Calculated properties

Crystal, Space group, System, expt., Method, Remark, Result
palladium monosilicide, P2_13, "(001)-oriented surface, 4.8 Å thick layer", -, GGA-PBEsol, -, surface energy 0.8 J m-2
Mg3Zn2CdTe6, P31m, -, -, HSE, -, computed bandgap 2.2 eV
In2SeS, R3m, "free-standing 2D crystal, 2 monolayers", -, HSE06@PBE, doubtful, valence band maximum below the vacuum level 6.5 eV
lanthanum chromium triantimonide, Pbcm, "vanadium substitutional on Cr, x_V = 12.5%", -, GGA-PBE, -, cell length a 13.38 Å; unit-cell parameter b 6.289 Å; c 6.172 Å; average distance from the impurity site to the 8 nearest atoms 2.823 Å; relative change in volume per atom 0.120 %
RhCo, C2/m, "(100)-oriented surface, 12.5 Å thick layer", -, GGA-PBEsol, -, mean distance to the closest neighbouring atom 2.493 Å; separation of the film's two opposite outermost atomic planes 10.45 Å; minimum atomic pair distance r_min 2.426 Å
HfMoN2, P3, -, -, r2SCAN+rVV10, -, density of states within about 0.4 eV of the Fermi energy 0.185 states/eV per atom
2H-carborundum, -, "(10-10)-oriented surface, hydrogen-terminated film, 5.4 Å thick", -, r2SCAN+rVV10, doubtful: it includes the strain energy of another functional's geometry, surface formation energy with respect to the bulk and H2 molecules 0.157 J m-2
orthorhombic magnesium germanium nitride, Pna2_1, "neutral V_N (site 2 of 2), 32-atom host supercell, chemical potentials taken from the elemental phases", -, r2SCAN+D3(BJ)-ATM, doubtful: it includes the strain energy of another functional's geometry, energy of formation 3.6 eV
Sc5AlN6, C2/m, "(100) surface, 6.7 Å film", -, LDA, -, EA 3.3 eV
GeSn3, R3m, -, -, GGA-PBEsol, -, density of states within about 0.4 eV of the Fermi energy 0.121 states/eV per atom
CaSnGeO5, C2/c, -, -, LDA, doubtful, reciprocal of the direction-averaged inverse hole effective mass 3.026 m_0
molybdic oxide, P4/nmm, -, MoO3 (Pnma): volume 12.69 Å³/atom (diffraction), LDA, -, average volume per atom 14 Å^3/atom
WMo2, Cmmm, "(010)-oriented surface, 13.2 Å thick layer", -, GGA-PBEsol, -, density of states within about 0.2 eV of the Fermi energy 0.667 states/eV per atom
tungsten disulphide, P6_3/mmc, "free-standing 2D crystal, 1-layer", "WS2 (R3m): electron affinity 3.62 eV (film, 1 layer, inverse photoemission with UPS)", LDA, -, EA 4.0 eV
CuPt-ordered InAlP2, -, "(11-20)-oriented surface, 6.1 Å thick layer", -, LAK, -, valence band maximum below the vacuum level 5.7 eV
pyrite-type palladium diarsenide, -, "P_As, substituted fraction x = 1/16", -, GGA-PBE, -, energy of substitution 0.0 eV